ordered TiS1.5Se0.5, sheet | r2SCAN | conduction band minimum below the vacuum level 5.85 eV
ordered InP0.25As0.75 (R3m, No. 160) | GFN1-xTB (tight binding) | B0 56 GPa
w-BN, uniaxially strained by -3% along [0001] | non-SCC DFTB (tight binding) | hole eff. mass (directional harmonic avg.) 0.792 m0 | energy relative to the unstrained structure 14.42 meV atom⁻¹ | applied uniaxial stress (σ > 0 for tension) -25.66 GPa
CdPTe3 (C2/m, No. 12), +3.6% (001) biaxial strain, out-of-plane dimension fixed | PBE+D3(BJ) | average nearest-neighbor distance 2.546 angstrom | shortest Cd–X distance (X in the first shell) 3.045 angstrom | first-shell Cd bond distance (max.) 3.077 angstrom
SnGe3HfSiN8 (Pm, No. 6), uniaxially strained by +1.5% along [100] | PBE0@PBE | theoretical minimum direct energy gap 3.466 eV
ordered Ge0.5Si0.5O2 (Cmmm, No. 65), (100) biaxial strain, ε = -2% | PET-MAD-S 1.6+D3(BJ) (machine-learned potential) | volume 8.2 Å³ per atom
Ge2N2O (Cmc21, No. 36), (010) biaxial strain, ε = -3% | HSEsol | theoretical minimum direct energy gap 4.427 eV
cubic GeSe | rev-vdW-DF2 | volume 22.4 Å³ per atom; vs experiment: GeSe (Pnma): volume = 22.57 Å³/atom (diffraction)